* tetragonal strontium hafnate (space group No. 140), +3% biaxial strain parallel to (001): DD-RSH-CAM theoretical E$_{g}$ (direct) 6.880 eV; vs expt.: SrHfO3 (Pnma): band gap 6.1 eV (film, spectroscopic ellipsometry)
* Cs1 Mg4 Sb3 (space group No. 123), at 2 GPa: GW (G0W0@HSE06) theoretical E$_{g}$ (direct) 1.605 eV
* Ruddlesden-Popper Ba2ZrO4 (space group I4/mmm), -1% uniaxial strain along [100]: LMBJ theoretical E$_{g}$ (direct) 4.300 eV
* scandium oxide (space group No. 71), at the lattice parameters of Ti$_{2}$O$_{3}$: HSE06 theoretical E$_{g}$ (direct) 4.876 eV; vs expt.: unstrained Sc2O3 (Ia-3): band gap 6.0 eV (approximate)
* PtSnSeS2 (space group C2/m): AK13 theoretical E$_{g}$ (direct) 1.666 eV
* NaLuSb2O6 (space group R3): HISS theoretical E$_{g}$ (direct) 3.811 eV
* cubic calcium titanate: HISS theoretical E$_{g}$ (direct) 4.733 eV; vs expt.: CaTiO3 (orthorhombic perovskite, Pnma): smallest direct gap 3.5 eV (Gamma-Gamma, approximate)
* Al5 As4 Sb1 (space group No. 119): HSEsol theoretical E$_{g}$ (direct) 1.764 eV
* K2 Li2 Se4 Ti1 (space group No. 21): r²SCAN+D3(BJ)+SOC theoretical E$_{g}$ (direct) 1.987 eV
* Au2 K1 P1 Se4 (space group No. 23), at 1.5 GPa: evGW0@r²SCAN theoretical E$_{g}$ (direct) 1.961 eV
* S1 Te1 Zn2 (space group No. 160), biaxially strained by +3% in the (10$\bar{1}$0) plane, cell otherwise fixed: HSE06 theoretical E$_{g}$ (direct) 1.034 eV
* molybdenum trioxide-II (space group No. 11), +4.5% biaxial strain parallel to (001): HISS theoretical E$_{g}$ (direct) 5.294 eV; vs expt.: MoO3 (orthorhombic alpha-MoO3, Pnma): smallest direct gap 3.2 eV (nanostructure, diffuse reflectance spectroscopy)
* As1 Ca2 Cu2 Sb1 (space group No. 187): HISS (remark: doubtful) theoretical E$_{g}$ (direct) 0.909 eV
* Hg3 Mg1 Te4 (space group No. 38): revPBE0 theoretical E$_{g}$ (direct) 1.142 eV
* beryllium selenide (space group No. 164): B1WC theoretical E$_{g}$ (direct) 5.241 eV; vs expt.: BeSe (zincblende, F-43m): smallest direct gap 5.5 eV (direct gap at zone centre)
* Ru1 Te1 Zr1 (space group No. 216), +2.4% [111] uniaxial strain, lateral dimensions fixed: HSE06 theoretical E$_{g}$ (direct) 1.658 eV, strain energy per atom 8.444 meV per atom, tension-positive uniaxial stress 5.587 GPa
* tellurium disulfide (space group No. 166), +2.4% axial strain in the [11$\bar{2}$0] direction: r²SCAN-L theoretical E$_{g}$ (direct) 0.636 eV
* YGa4ScN6 (space group P3m1): LDA theoretical E$_{g}$ (direct) 1.885 eV
* As1 In4 P1 Sb2 (space group No. 25), biaxially strained by +1% in the (001) plane, cell otherwise fixed: HSE06 theoretical E$_{g}$ (direct) 0.263 eV
* La1 Na1 Pb1 Se1 Te2 (space group No. 63): HSE06 theoretical E$_{g}$ (direct) 1.986 eV
* solid hydrogen peroxide (HO) (space group P41212), at 8 GPa: HSE06+D3 theoretical E$_{g}$ (direct) 7.457 eV
* GaIn3N4 (space group Pmn21): PBEsol+D3 (remark: doubtful: the gap is so narrow that the bands may be crossed or inverted) theoretical E$_{g}$ (direct) 0.141 eV
* Mg3 S1 Te2 (space group No. 9), at 1 GPa: HSE06 theoretical E$_{g}$ (direct) 3.264 eV
* B1 In3 N3 P1 (space group No. 156), -2% biaxial strain parallel to (11$\bar{2}$0): HISS theoretical E$_{g}$ (direct) 0.855 eV, strain energy per atom 12.12 meV per atom, half-trace of the in-plane stress tensor (compression negative) -6.740 GPa